DFT results

PBEsol predicts that LiPd4In [No. 216] has an E_f of -0.3 eV/atom. mBEEF predicts that Ni3Pd3Sn2 [Pmm2] (1 + 1 superlattice) (remark: doubtful: it includes the strain energy of another functional's geometry) has an E_f of -0.3 eV/atom. r2SCAN gives UAsSe [No. 129] an E_f of -1.3 eV/atom. PET-OMAD-S (machine-learned potential) gives Cs2Zn2AsP [P-6m2] (1 + 1 superlattice) an E_f of -0.4 eV/atom. HSE06 gives chalcopyrite MgSiAs2 an E_f of -0.4 eV/atom. RPA@r²SCAN predicts that B2 MgLi [Pm-3m] has an E_f of -0.1 eV/atom. mBEEF gives HfNbCSe [P-6m2] an E_f of -0.9 eV/atom. MACE-MPA-0 (machine-learned potential) gives Co3Ni [No. 123] an E_f of 0.0 eV/atom. HSE06 gives Fe4InGa [No. 164] (SL with (m, n) = (1, 1)) (remark: doubtful: it includes the strain energy of another functional's geometry) an E_f of 0.1 eV/atom. PET-OMat-S (machine-learned potential) predicts that ZnSiSbAs [No. 7] (SL with (m, n) = (2, 2)) has an E_f of -0.1 eV/atom. PBEsol predicts that MgVIrZn [F-43m] has an E_f of -0.2 eV/atom. HSE06 predicts that Pb2SeS [R-3m] (2 + 2 superlattice) has an E_f of -0.6 eV/atom. PET-OMat-S (machine-learned potential) gives Pt2Al [No. 139] an E_f of -0.8 eV/atom. Experiment gives Pt2Al (Pmma) a formation enthalpy of -264 kJ/mol (quoted from the de Boer 1988 and Pretorius 1991 compilations). PBEsol gives Ag2SnAs2 [P-3m1] an E_f of 0.1 eV/atom. r2SCAN gives Sc4SbAsS2 [No. 166] (SL with (m, n) = (1, 1)) an E_f of -1.7 eV/atom. PBEsol gives NbNiPd [No. 47] (SL with (m, n) = (1, 1)) an E_f of -0.3 eV/atom.